## orthorhombic CaTi3Bi4 in Fmmm
r2SCAN results
bulk modulus K: 61 GPa

## xenotime thulium orthophosphate
r2SCAN results
modulus of rigidity: 76.1 GPa
E: 198 GPa
Poisson's coefficient ν: 0.30
volumetric mass density: 6.37 g cm⁻³
modulus of hydrostatic compression: 160 GPa
universal anisotropy factor AU: 2.5
experiment: Young's modulus 162 GPa (polycrystal, 98% dense), Poisson's ratio 0.303 (polycrystal, 98% dense), bulk modulus 144 GPa (zircon, 300 K, high-pressure XRD)

## Li4MnSiO6 in C2
r2SCAN+U results
m*h,b: 4.8 m₀
hole effective mass at 9° from [101]: 4.9 m₀
hole effective mass at 11° from [10−1]: 18 m₀

## monoclinic NaCr(CO3)(SO4) in P2_1
r2SCAN+U results
formation energy from the elements: -1.84 eV/atom

## Y2Cu2Ga in Cmmm
r2SCAN results
elastic stiffness constant C11: 108 GPa
elastic stiffness constant C12: 67.9 GPa
elastic stiffness constant C13: 76.6 GPa
elastic stiffness constant C22: 144 GPa
elastic stiffness constant C23: 39.8 GPa
elastic stiffness constant C33: 97.4 GPa

## BaAu6Ge3 in R3
r2SCAN results
ε′(633 nm): -2.1
imaginary part of the dielectric function at 633 nm: 25

## orthorhombic RbIn2Sn2Br7 in Imm2
r2SCAN+rVV10 shifted to the HSE06 gap results
long-wavelength index of refraction: 2.37
ε_inf: 5.62
refractive index at 589 nm: 2.91
Δn(λ → ∞): 0.165
optical anisotropy Δn (589 nm): 0.236
optical absorption edge at 1 μm⁻¹ (direct transitions only): 1.93 eV

## orthorhombic Y2NiIrZn in Imm2
r2SCAN results
CIE 1976 lightness: 75
CIELAB a* (+ red, − green): 0.00
CIELAB b* (+ yellow, − blue): -1
C* value in CIELAB color space: 1

## NaUZrSe4 in Imma
r2SCAN+rVV10 results
electron occupation of the 6d subshell per uranium atom: 2.1
electron occupation of the 5f subshell per uranium atom: 3.1
occupied U 5f band center relative to the Fermi level: -0.73 eV
electron occupation of the 4d subshell per zirconium atom: 2.6
electron occupation of the 4p subshell per selenium atom: 4.6
occupied Se 4p band center relative to the Fermi level: -3.52 eV

## monoclinic Li2MoO3(TeO3) in P2_1/c
r2SCAN results
Pugh's ratio B/G: 1.73
P-wave velocity VP: 4.61 km s⁻¹
sound velocity vT (shear mode): 2.63 km s⁻¹
average acoustic velocity: 2.93 km s⁻¹
Debye temperature: 378 K
glass limit of κ_lat: 1.0 W/(m·K)

## orthorhombic KCaCuF6 in Imma
r2SCAN results
energy offset ΔE to the next same-spin valence band: 0.59 eV

## trigonal boron monosulfide in P-3m1
r2SCAN with spin–orbit coupling results
SOC-corrected r2SCAN band gap: 2.33 eV
experiment: BS (rhombohedral (r-BS), R-3m): optical gap 3.1 eV (powder, absorption onset at 400 nm, p-type, UV-vis absorption)

## rhombohedral Ca4Ag2ZnIn in R-3m
r2SCAN results
ε′(633 nm): -4.6
imaginary part of the dielectric function at 633 nm: 3.4

## tetragonal Ba2ScAg3Sb4 in P-4m2
r2SCAN+rVV10 results
absolute value of the spin moment μS at the Sc site (SOC included): 0.26 Bohr magnetons
total spin moment (SOC included): 0.55 μB per formula unit

## orthorhombic KY(TeO3)2 in Pnma
r2SCAN results
mean net atomic charge of K from Bader analysis: 0.88 e
mean net atomic charge of Y from Bader analysis: 2.31 e
mean net atomic charge of Te from Bader analysis: 2.29 e
mean net atomic charge of O from Bader analysis: -1.29 e

## tetragonal Nb2RuPd in P4/mmm, recoil-free γ-ray resonance absorption by ruthenium-99
r2SCAN results
isomer shift at Ru nuclei with respect to a metallic Ru absorber: 0.02 mm/s
Mössbauer quadrupole coupling of ruthenium: 0.17 mm/s
EFG Vzz (Ru): 2.18 ×10²¹ V/m²
quadrupole asymmetry parameter for ruthenium: 0.00